Calculations on Al1 Ga1 In2 Se6 (R3, #146) with GGA-PBE yield a min. optical phonon freq. at Γ (imag. as negative) of 50.93 cm-1.

Calculations on Cd5Hg3Te8 (Pm) (+1.5% biaxial strain in the (010) plane) with Stillinger-Weber (force field) yield a strain energy Es of 3.344 meV per atom and an average in-plane normal stress (+ tensile, − compressive) of 1.045 GPa.

Calculations on Ge2 Sb1 Te5 Y1 (P3m1, #156) (under an applied pressure of 2 GPa) with LDA yield a harmonic average of the effective mass of holes over crystal directions of 0.102 m_e.

Calculations on NaS (sodium disulfide) (Pm-3m, #221) with r²SCAN yield a volume of 19.0 A^3/atom. In experiments on NaS (R-3m), the volume is 26.23 Å³/atom (diffraction).

With r²SCAN, we obtain for rock salt calcium selenide an electron effective mass of 0.40 m_e.

Calculations on PbSe2O5 (P21/c) with r²SCAN (remark: doubtful) yield an electron effective mass of 1.68 m_e.

With HSE06@PBE, we obtain for Ag2FBr (P4/nmm) a calculated lowest direct band-gap energy E_dir of 3.004 eV.

Calculations on As1 Br6 Cs2 Li1 (P4/mmm, #123) with PET-MAD-S 1.6 (machine-learned potential) yield a G_VRH of 11.34 GPa, a polycrystalline Young's modulus (Hill) of 28.24 GPa, a c11 of 44.02 GPa, a c12 of 15.34 GPa, a c13 of 10.07 GPa and a c33 of 20.66 GPa.

With GGA-PBEsol, we obtain for ScTi6Nb (P-6m2) an a of 5.884 angstrom, a cell length c of 4.670 angstrom, a ρ of 5.041 g/cc and an average nearest-neighbor distance of 2.868 angstrom.

With GGA-PBEsol, we obtain for N6 Ta5 V1 (P-6, #174) (uniaxial ε_[1-100] = +1%, ε⊥ = 0) a density of electronic states g(E) within roughly 0.4 eV on either side of the Fermi level of 0.184 states/eV per atom, a strain energy Es of 1.698 meV per atom and a longitudinal stress in uniaxial tension (+) or compression (−) of 5.269 GPa.

With MACE-MPA-0 (machine-learned potential), we obtain for Ge1 Ni1 Pd1 (P4/nmm, #129) a volume of 14.0 A^3/atom.

Calculations on Ti4CrN5 (R-3m) with r²SCAN yield a magnetization M of 0.22 μ_B/atom.

Calculations on chalcopyrite copper indium diselenide (I-42d, #122) (-1% uniaxial deformation along [001]) with GGA-PBE yield a min. optical phonon freq. at Γ (imag. as negative) of 56.30 cm-1.

Calculations on TiAl (P4/nmm) (+1% uniaxial strain along [110]) with GGA-PBEsol (remark: doubtful) yield a strain energy Es of 0.396 meV per atom.

With LDA, we obtain for FeIr2Sn3 (Cmmm) (on the lattice of FeCo2Sn3) a density of electronic states g(E) within roughly 0.2 eV on either side of the Fermi level of 0.869 states/eV per atom, a spin polarization P close to the Fermi level of -65.55 % and a largest local magnetic moment (spin contribution) of 1.175 μB.

Calculations on Co2 Cr1 O6 Re1 (R3, #146) with PBE+U yield a largest local magnetic moment (spin contribution) of 3.080 μB.

Calculations on B4 Gd2 Ir5 (Pbam, #55) with PBE+U yield a largest local magnetic moment (spin contribution) of 6.880 μB.

Calculations on Sc2 Se2 Te1 (R-3m, #166) with LDA yield an electron effective mass of 0.62 m_e.

Calculations on Co5 Ge3 Ni3 Si1 (P3m1, #156) (under an applied pressure of 12 GPa) with PET-OMat-S (machine-learned potential) yield a volume of 10.9 A^3/atom.

Calculations on NaBiS2 (sodium bismuth sulfide) (R-3m, #166) (under an applied pressure of 3 GPa) with GGA-PBEsol (remark: without LO-TO splitting) yield a highest Γ-point phonon frequency of 265 cm-1.

With PBE+U, we obtain for β-silver metavanadate (Cm, #8) an a of 18.46 angstrom, a lattice constant b of 3.624 angstrom, a cell length c of 8.125 angstrom and a lattice parameter β (conventional cell) of 104.9 deg. As measured, AgVO3 (Cm) has a = 18.106, b = 3.579, c = 8.043 Å (single crystal, single-crystal X-ray diffraction, on the paper's own axes).

Calculations on rock salt tin(II) telluride with GGA-PBE (remark: doubtful: the gap is so narrow that the bands may be crossed or inverted) yield a calculated band gap Eg of 0.13 eV. Experiment gives it a band gap of 0.18 eV (rock salt).

With GGA-PBE, we obtain for C1 Mo4 N3 Zr8 (P-3m1, #164) (remark: doubtful: it includes the strain energy of another functional's geometry) a ΔEf of -0.55 eV/atom.

With r²SCAN, we obtain for Ir4SiGe3 (Pm) a mean bond length between the Ir site and its 10 nearest neighbours of 2.708 angstrom.

With MACE-MPA-0+D3(BJ) (machine-learned potential), we obtain for Si3Ge3N8 (Pm) (+2.25% biaxial strain in the (010) plane) a volume of 11.8 A^3/atom.

Calculations on Ge2SiN4 (Cc) with GGA-PBEsol yield a static relative permittivity of 11.1.

Calculations on WTaO4 (I-4m2) (at 12 GPa) with GGA-PBE yield a volume of 10.7 A^3/atom.

With rSCAN, we obtain for LiCo6B4 (P-6m2) (on the lattice of LiCo6P4) a spin polarization P close to the Fermi level of -42.94 % and a largest local magnetic moment (spin contribution) of 1.651 μB.

Calculations on HfZr3O8 (Amm2) (+1% biaxial strain in the (010) plane) with GGA-PBEsol yield a calculated band gap Eg of 4.07 eV.

With LDA, we obtain for Fe1 Li2 Ni3 O8 (R-3m, #166) a magnetization M of 0.01 μ_B/atom.

With r²SCAN, we obtain for NbO2 (niobium dioxide) (I4_1/amd, #141) (under biaxial strain of -1.5% in the (001) plane) a density of electronic states g(E) within roughly 0.2 eV on either side of the Fermi level of 0.210 states/eV per atom.

With LDA, we obtain for 1T-hafnium disulphide (remark: without LO-TO splitting) a highest Γ-point phonon frequency of 335 cm-1. Experimentally, HfS2 (P-3m1) has a highest zone-centre phonon of 338 cm⁻¹ (Raman at room temperature).